Computed values

Compound  Space group  Case  Theory  Remark  Result  measured
Cs3NaSe4  Immm  -  rMGGAC  -  calculated smallest direct gap 1.819 eV  -
TaAgCu  P4/nmm, no. 129  -1% uniaxial strain along [100]  PET-OMat-S (machine-learned potential)  -  energy relative to the unstrained cell 0.673 meV/atom; uniaxial stress, positive in tension -1.349 GPa  -
C4H9NO2Se  P-1  on the lattice of C4H9NO2S  G0W0+BSE  -  binding energy of the lowest direct exciton 2.141 eV; energy of the lowest bright exciton 5.764 eV; refractive index at 589 nm with excitons 1.722  -
Mo4NiGaS8  F-43m  -  DFT-PBEsol  -  volume 17 Å³ per atom  -
SiTe  Imma, no. 74  on the lattice of SiSe  HSE06+D3(BJ)  -  density of states within about 0.2 eV of the Fermi level 0.100 states/eV per atom  -
BaSrCl4  P4/mmm  +2.4% biaxial strain in the (110) plane, other dimensions held  DFT-PBEsol  -  hole mass (harmonic mean over directions) 1.097 m_e; energy relative to the unstrained cell 8.400 meV/atom; mean in-plane stress, positive in tension 1.845 GPa  -
Hf2TiSiO8  Cmm2, no. 35  -3% biaxial strain in the (001) plane  SevenNet-0 (machine-learned potential)  -  energy relative to the unstrained cell 22.15 meV/atom; mean in-plane stress, positive in tension -11.12 GPa  -
Pb2ZrTiO6  P4/mmm, no. 123  -  TM  -  onset of strong absorption (10 per μm) 3.048 eV; reflectance at 589 nm 25.37 %; refractive index at 589 nm 3.030; extinction coefficient at 589 nm 0.005; refractive index at 193 nm 2.315; extinction coefficient at 193 nm 2.013  PbZr0.5Ti0.5O3 (alloy, P4mm): refractive index = 2.54 (film, ellipsometry at 633 nm)
Ni3PdRu4Bi8  P-3m1, no. 164  -  PET-OMat-S (machine-learned potential)  without LO-TO splitting  highest zone-center phonon frequency 206 cm⁻¹  -
ordered Sc2Te0.75Se2.25  C2, no. 5  +3% biaxial strain in the (010) plane  DFT-PBEsol  -  volume 25 Å³ per atom  -
Hf6Co4Cu5Au  Amm2, no. 38  at 16 GPa  DFT (r2SCAN)  -  longest distance from Cu to its first shell of neighbours 3.093 Å; change in volume -8.362 %  -
Pt3AgNi4  P2/m, no. 10  -  EAM (force field)  -  bulk modulus 193 GPa  -
Ca2BiInS5  Cmc2_1, no. 36  at 4 GPa  HSE12  -  calculated smallest direct gap 3.076 eV  -
Hf3NbN  Pm-3m, no. 221  -  DFT-PBEsol  -  density of states within about 0.2 eV of the Fermi level 0.542 states/eV per atom; shear modulus (Hill average) 96.21 GPa; Young's modulus (Hill average) 244.3 GPa; elastic constant C11 281.8 GPa; elastic constant C12 123.9 GPa; elastic constant C44 109.8 GPa  -
Sr2LuInTe4  P2/m, no. 10  -  hybrid DFT (HSE06)  -  calculated band gap 0.4 eV  -
AgAuN2O6  P2, no. 3  at 4 GPa  DFT-PBEsol  -  lattice constant a 4.013 Å; lattice constant b 4.808 Å; lattice constant c 6.237 Å; density 5.919 g/cm³; mean distance to the nearest neighbour 1.469 Å; shortest distance from N to its first shell of neighbours 1.262 Å  -